When WCo5 (Cmmm) (+2.4% biaxial strain in the (001) plane) is calculated with EAM (force field) (remark: doubtful: it relaxed to a cell whose proportions differ from the given one's by over 8%), the total energy per atom referenced to zero strain is 3.556 meV atom⁻¹ and the direction-averaged in-plane stress σ$_{ip}$ (positive for tension) is 1.045 GPa. When platinum nickel fluoride (PtNiF$_2$) (R$\bar{3}$m, No. 166) (+3.6% biaxial (0001) strain at constant perpendicular cell length) is calculated with r²SCAN+rVV10, the net magnetization is 0.50 μ_B/atom. We ran r2SCAN on Al1 Ca1 N1 O1 (Pca2$_1$, No. 29) and found that its directionally averaged hole effective mass (harmonic mean) is 1.632 m_e. We ran PBEsol on sodium selenide (Pn$\bar{3}$m, No. 224) and found that its calculated bandgap is 1.42 eV. When CH$_6$F$_6$N$_3$As (R$\bar{3}$m, No. 166) (at 6 gigapascals) is calculated with PET-OMat-S+D3(BJ) (machine-learned potential), the lowest optical-branch frequency at the BZ center (negative for an imaginary mode) is 89.84 1/cm. We ran r2SCAN on SnGe3 (P-4m2) and found that its electronic density of states near the Fermi level (within about 0.2 eV) is 0.032 states/eV per atom. We ran PBEsol on Ge1 Si6 Sn1 Sr4 Zn8 (I$\bar{4}$2m, No. 121) (at 7.5 gigapascals) and found that its volume per atom is 17.8 Å³ per atom. When O1 Sb3 Se3 (P6$_3$/m, No. 176) is calculated with LDA, the calculated bandgap is 0.00 eV. We ran HSE06+D3(BJ) on C$_{10}$H$_6$F$_6$N$_2$O$_2$ (P$\bar{1}$, No. 2) (at 2 gigapascals) and found that its volume per atom is 9.1 Å³ per atom. Experimentally, C10H6F6N2O2 (P-1) at ambient pressure has a volume of 10.64 Å³/atom (294 K, diffraction). When C10H12O8 (P-1) (at 4.5 GPa) is calculated with HSE06+D3(BJ), the calculated bandgap is 4.51 eV. When Bi2 Ge1 O5 (Cmc2$_1$, No. 36) is calculated with r2SCAN, the a is 15.73 Å, the unit-cell edge length b is 5.521 Å, the c is 5.399 Å, the ρ is 8.081 g/cc, the average nearest-neighbor distance is 1.962 Å and the shortest O nearest-neighbour distance is 1.734 Å. In the lab, Bi2 Ge1 O5 (Cmc21) shows a = 15.667, b = 5.493, c = 5.376 Å (diffraction, on the paper's own axes). We ran optB88-vdW on cesium rubidium iridium fluoride (Cs$_2$RbIrF$_6$) (I4/m, No. 87) (remark: doubtful: it includes the strain energy of another functional's geometry) and found that its enthalpy of formation is -2.70 eV atom⁻¹. We ran PBEsol on MnSb4Se7 (C2/m) (spins parallel) and found that its net magnetization is 0.42 μ_B/atom. When Ni3Sn-type Ni$_3$In (NM calculation) is calculated with PBEsol, the volume per atom is 12.5 Å³ per atom. We ran r2SCAN on Cu5Zn4In (P4/mmm) (+0.8% uniaxial strain along [110]) and found that its a is 3.035 Å, its c is 14.45 Å, its ρ is 8.661 g/cc, its average nearest-neighbor distance is 2.558 Å, its shortest In nearest-neighbour distance is 2.779 Å and its maximum first-shell In–neighbour separation r$_{max}$ is 3.113 Å. We ran HSE06 on the Mn-Au compound Mn$_5$Au (P$\bar{6}$2m, No. 189) and found that its net magnetization is 3.65 μ_B/atom.